Q: What does DFT (r2SCAN) give for Cd4Si3GeP4As4 in P1?
A: The directionally averaged hole effective mass (harmonic mean) is 0.203 m_e and the ΔH_mix relative to CdSiPAs (Cc) and CdGePAs (Cc) is 0.714 meV per atom.

Task: estimate the SCAN result for TiSiC2 in Pmc21.
Answer: directionally averaged hole effective mass (harmonic mean) 0.544 m_e

Task: estimate the DFT-LDA result for Sn2Mo2S5Se3 in Cm (remark: doubtful: the gap is so narrow that the bands may be inverted).
Answer: directionally averaged hole effective mass (harmonic mean) 1.227 m_e

Task: estimate the TASK result for Sc2VAsO8 in I-4m2.
Answer: directionally averaged hole effective mass (harmonic mean) 3.955 m_e

Task: estimate the DFT (PBEsol) result for Sr6Se2TeS3 in Cm (remark: doubtful: it relaxed to a cell whose proportions differ from the given one's by over 8%).
Answer: directionally averaged hole effective mass (harmonic mean) 0.473 m_e and ΔH_mix relative to Sr3SeTe2 (P-3m1) and Sr3SeS2 (P-3m1) 21.10 meV per atom

Q: What does DFT (r2SCAN) give for Na2Te2AsPO10 in P1 (remark: doubtful)?
A: The directionally averaged hole effective mass (harmonic mean) is 1.194 m_e.

Q: What does DFT (r2SCAN) give for KAg2PSe4 in I-42m?
A: The directionally averaged hole effective mass (harmonic mean) is 0.478 m_e.

Task: estimate the vdW-DF2 result for SrCaSCl2 in P2/m.
Answer: directionally averaged hole effective mass (harmonic mean) 1.191 m_e and ΔH_mix relative to Ca2SCl2 (R-3m) and Sr2SCl2 (R-3m) 9.155 meV per atom

Q: What does MS-PBEl give for CsLiCdTe2 in I-4m2?
A: The directionally averaged hole effective mass (harmonic mean) is 0.553 m_e.

Q: What does GAM give for MgZn3SeTe3 in Pmm2?
A: The directionally averaged hole effective mass (harmonic mean) is 0.487 m_e, the polycrystalline shear modulus in the Voigt-Reuss-Hill approximation is 19.72 GPa, the Young's modulus (Voigt–Reuss–Hill average) is 50.03 GPa, the Poisson's ratio (Voigt–Reuss–Hill average) is 0.269, the polycrystalline P-wave velocity is 3.665 km s⁻¹ and the transverse wave speed c_T in a polycrystalline solid is 2.062 km s⁻¹.

Task: estimate the LDA (VWN) result for an ultrathin sheet of LaH2I in P-3m1 (1-layer).
Answer: directionally averaged hole effective mass (harmonic mean) 1.202 m_e

Task: estimate the DFT (PBEsol) result for Ge4Sn2STe5 in Cm (remark: doubtful: the gap is so narrow that the bands may be inverted).
Answer: directionally averaged hole effective mass (harmonic mean) 0.378 m_e

Q: What does mBJ give for Tl2HgSe2 in Pbam?
A: The directionally averaged hole effective mass (harmonic mean) is 1.620 m_e.

Q: What does r2SCAN+rVV10 give for Na2AgBi3ZrS8 in C2/m?
A: The directionally averaged hole effective mass (harmonic mean) is 0.345 m_e.

Task: estimate the hybrid DFT (HSE06) result for Rb2AsOF5 in I4mm (remark: doubtful).
Answer: directionally averaged hole effective mass (harmonic mean) 4.779 m_e

Q: What does LAK give for Cd3HgSSe3 in Amm2?
A: The directionally averaged hole effective mass (harmonic mean) is 0.226 m_e.

Task: estimate the DFT (PBEsol) result for LaY3Cu4S4Te4 in P1.
Answer: directionally averaged hole effective mass (harmonic mean) 0.377 m_e, polycrystalline shear modulus in the Voigt-Reuss-Hill approximation 35.55 GPa, Young's modulus (Voigt–Reuss–Hill average) 91.68 GPa, maximum phonon frequency at Γ (simulation cell) 305.3 cm⁻¹, ΔH_mix relative to YCuSTe (P21/c) and LaCuSTe (P21/c) 2.116 meV per atom and Poisson's ratio (Voigt–Reuss–Hill average) 0.290

Q: What does DFT (PBEsol) give for cesium lead bromide in Cmcm?
A: The directionally averaged hole effective mass (harmonic mean) is 0.586 m_e, the polycrystalline shear modulus in the Voigt-Reuss-Hill approximation is 6.80 GPa, the Young's modulus (Voigt–Reuss–Hill average) is 17.98 GPa, the Poisson's ratio (Voigt–Reuss–Hill average) is 0.321, the polycrystalline P-wave velocity is 2.235 km s⁻¹ and the transverse wave speed c_T in a polycrystalline solid is 1.147 km s⁻¹.
When CsPbBr3 (Pnma) is measured, the hole mass is 0.26 m_e (angle-resolved photoelectron spectroscopy) and the Young's modulus is 15.8 GPa.

Task: estimate the hybrid DFT (HSE06) result for AlGe2Sb in I-42d.
Answer: directionally averaged hole effective mass (harmonic mean) 0.104 m_e

Task: estimate the DFT (PBEsol) result for InGa2Al2B3P8 in P2.
Answer: directionally averaged hole effective mass (harmonic mean) 0.262 m_e and ΔH_mix relative to Ga3Al2B3P8 (P222) and In3Al2B3P8 (P222) 3.870 meV per atom

Task: estimate the DFT (PBEsol) result for Ba3Sr3Ta2N6 in Pm (remark: doubtful).
Answer: directionally averaged hole effective mass (harmonic mean) 1.489 m_e

Task: estimate the DFT (PBEsol) result for B-niobium pentoxide.
Answer: directionally averaged hole effective mass (harmonic mean) 3.436 m_e

Q: What does r2SCAN+SOC give for ordered WSe0.5Te1.5 in Cm (remark: doubtful)?
A: The directionally averaged hole effective mass (harmonic mean) is 0.446 m_e.

Task: estimate the DFT-LDA result for MgAg2SiS4 in Fmm2 (remark: doubtful).
Answer: directionally averaged hole effective mass (harmonic mean) 0.622 m_e

Q: What does SCAN+rVV10 give for MgCdTeSe in Cc?
A: The directionally averaged hole effective mass (harmonic mean) is 0.379 m_e.

Task: estimate the rVV10 result for tungsten ditelluride in P-6m2.
Answer: directionally averaged hole effective mass (harmonic mean) 1.492 m_e

Q: What does DFT (r2SCAN) give for K2Cu2Si3C in I4mm?
A: The directionally averaged hole effective mass (harmonic mean) is 0.685 m_e.

Task: estimate the HLE17 result for CuAuInAlTe4 in I-4.
Answer: directionally averaged hole effective mass (harmonic mean) 0.179 m_e

Q: What does DFT (r2SCAN) give for Ga4Al5InP4Sb6 in Cm?
A: The directionally averaged hole effective mass (harmonic mean) is 0.208 m_e and the ΔH_mix relative to Ga2Al3P2Sb3 (R3m) and Ga2In3P2Sb3 (R3m) is 8.078 meV per atom.

Q: What does rev-vdW-DF2 give for AlInSi2S6 in P312?
A: The directionally averaged hole effective mass (harmonic mean) is 1.613 m_e, the polycrystalline shear modulus in the Voigt-Reuss-Hill approximation is 20.76 GPa, the Young's modulus (Voigt–Reuss–Hill average) is 52.67 GPa, the maximum phonon frequency at Γ (simulation cell) is 583.5 cm⁻¹, the ΔH_mix relative to InSiS3 (P-31m) and AlSiS3 (P-31m) is 8.281 meV per atom and the Poisson's ratio (Voigt–Reuss–Hill average) is 0.269.

Task: estimate the DFT-LDA result for ordered Zn0.2Cd0.8S in I-4.
Answer: directionally averaged hole effective mass (harmonic mean) 0.276 m_e

Q: What does DFT-LDA give for RbCuH2 in Fd-3m?
A: The directionally averaged hole effective mass (harmonic mean) is 0.693 m_e, the polycrystalline shear modulus in the Voigt-Reuss-Hill approximation is 29.89 GPa, the Young's modulus (Voigt–Reuss–Hill average) is 74.35 GPa, the maximum phonon frequency at Γ (simulation cell) is 1838 cm⁻¹, the Poisson's ratio (Voigt–Reuss–Hill average) is 0.244 and the polycrystalline P-wave velocity is 4.352 km s⁻¹.